DFT results

BeSO4 (space group #216)
functional: DFT (r2SCAN)
atomic volume: 14.8 Å³/atom
lab value: BeSO4 (I-4): volume 11.59 Å³/atom (diffraction)

Li2ZnO2 (space group #24)
functional: DFT (r2SCAN)
atomic volume: 9.8 Å³/atom